- Ti3Mo3C4Si2 [P3m1], +0.8% biaxial strain in the (0001) plane: DFT-PBEsol unit-cell edge length a 3.064 angstrom, c lattice constant 17.38 angstrom, theoretical density 6.296 g cm⁻³, mean NN distance 2.192 angstrom, shortest center-to-vertex distance in the Ti coordination polyhedron 2.088 angstrom, maximum first-shell Ti–neighbour separation r_max 2.183 angstrom
- Ti2NbN3 [P-3m1]: PW91 density of states within about 0.2 eV of the Fermi energy 0.461 states/eV per atom
- SiSSe [P3m1], in the GeSSe lattice: PBE+D3(BJ) effective mass of electrons 0.37 mₑ
- NbW4 [C2/m]: DFT (LDA) density of states within about 0.2 eV of the Fermi energy 0.408 states/eV per atom
- AuAlS3 [Cc]: DFT-PBEsol ΔEf -0.44 eV atom⁻¹
- WMoN2 [P3m1], +1% biaxial strain in the (0001) plane: SevenNet-0 (machine-learned potential) cell volume per atom 10.5 Å3/atom
- Mg5Zn2O7 [I4/mmm], uniaxial [001] strain of +1.2%: DFT-PBE average lateral strain -0.343 %
- W2MoS6, sheet, +2.4% uniaxial strain along a shortest lattice vector: HSE03 theoretical minimum direct band gap 2.146 eV
- calcite-type CrBO3, in the ferromagnetic phase: MS2 total magnetic moment per atom 0.60 μB/atom
- hcp Sn [P6_3/mmc]: GFN1-xTB (tight binding) cell volume per atom 20.0 Å3/atom; vs lab value: Sn (I41/amd): volume 27.06 Å³/atom (298 K, diffraction)
- PdNi7Ge4Si4 [Pm]: DFT-PBE shortest center-to-vertex distance in the Si coordination polyhedron 2.297 angstrom, maximum first-shell Si–neighbour separation r_max 2.674 angstrom
- SrO2 [I4/mmm]: DFT-r2SCAN C33 134.3 GPa, C44 36.41 GPa, isotropic Poisson ratio (VRH) 0.262, vL (polycrystal) 5.654 km/s, transverse sound velocity vt of the polycrystalline aggregate 3.211 km/s, Debye temperature derived from elastic moduli 441.7 K
- TiTaNbC3 [Pm]: SevenNet-l3i5 (machine-learned potential) VRH shear modulus G 179.9 GPa, VRH-averaged elastic modulus E 448.0 GPa, isotropic Poisson ratio (VRH) 0.245, vL (polycrystal) 7.687 km/s, transverse sound velocity vt of the polycrystalline aggregate 4.466 km/s, Debye temperature derived from elastic moduli 663.8 K
- B3P2As [Imm2]: PET-OMat-S+D3(BJ) (machine-learned potential) lowest q = 0 optical phonon frequency ν_opt (minus sign if imaginary) 221.0 cm-1
- tetragonal K2SnCl6, uniaxial [001] strain of +3%: DFT-r2SCAN cell volume per atom 28.2 Å3/atom; vs lab value: unstrained K2SnCl6 (P4/mnc): volume 27.61 Å³/atom (diffraction)
- Ta4NbN5 [Amm2], biaxial ε∥ = -2%, (001) plane: DFT-PBEsol density of states within about 0.2 eV of the Fermi energy 0.054 states/eV per atom, strain energy per atom 23.23 meV per atom, mean in-plane stress σ∥ (positive = tensile) -17.56 GPa
- CdZn3O4 [Pm], (001)-plane biaxial strain: +3%, cell clamped out of plane: DFT-PBE mean NN distance 2.060 angstrom, shortest center-to-vertex distance in the Cd coordination polyhedron 2.216 angstrom, maximum first-shell Cd–neighbour separation r_max 2.275 angstrom
- Heusler Ni2ZnGe: RPBE cell volume per atom 12.8 Å3/atom
- ZrTiO4 [I-4m2]: rigid-ion Morse (force field) cell volume per atom 12.9 Å3/atom
- PtS2 [P-3m1], biaxial ε∥ = +1%, (0001) plane: DFT (LDA) (remark: without LO-TO splitting) highest optical phonon frequency at Γ 350 cm-1; vs lab value: PtS2 (P-3m1): highest zone-centre phonon 343 cm⁻¹ (film, Raman)
- Ir2Cu [I4/mcm], -1% biaxial strain in the (001) plane: PET-OMAD-S (machine-learned potential) strain energy per atom 3.286 meV per atom, mean in-plane stress σ∥ (positive = tensile) -3.894 GPa
- Sb4Se3Te3, sheet, +3% biaxial strain in its plane: LAK effective mass of electrons 0.14 mₑ
- SbSBr [Pnma]: PET-MAD-S 1.6+D3(BJ) (machine-learned potential) cell volume per atom 26.9 Å3/atom; vs lab value: volume 26.18 Å³/atom (diffraction)
- CsNi2F5 [Imma]: DFT-r2SCAN total magnetic moment per atom 0.00 μB/atom
- Ti2PdAu [Pmm2], -0.75% uniaxial strain along [001]: DFT-PBE cell volume per atom 16.3 Å3/atom
- CdZn3S4 [P3m1], shear strain of +2.25% between the [0001] and [11-20] directions: DFT-PBE effective mass of electrons 0.16 mₑ
- HfTiO4 [P-4m2]: DFT-PBE theoretical density 7.506 g cm⁻³, mean NN distance 1.980 angstrom, unit-cell edge length a 3.498 angstrom, c lattice constant 5.250 angstrom, average Ti-site bond length (4 nearest neighbors) 1.955 angstrom; vs lab value: HfTiO4 (Pbcn): density 7.21 g/cm³
- Cs2CdSeSO6 [R-3m], R-3m order with 0% unlike pairs: MACE-MPA-0+D3(BJ) (machine-learned potential) ΔEf -1.61 eV atom⁻¹
- Sr2RuTaO6 [P4/mmm]: SevenNet-0 (machine-learned potential) cell volume per atom 13.2 Å3/atom
- HfNb2CN2 [C2]: DFT-PBEsol density of states within about 0.4 eV of the Fermi energy 0.322 states/eV per atom, ΔE vs. Immm order -21.34 meV per atom
- MoVS3Te [P3m1], biaxial ε∥ = -1.2%, (0001) plane: DFT (LDA) (remark: doubtful: the average over energy may be far from the value at the Fermi level itself, and can even change the other way) density of states within about 0.2 eV of the Fermi energy 0.591 states/eV per atom, spin polarization near EF -18.36 %
- Sn3N4 [I-43d]: PET-OMat-S+D3(BJ) (machine-learned potential) incompressibility 71 GPa; vs lab value: Sn3N4 (γ, spinel, Fd-3m): bulk modulus 149 GPa (equation of state)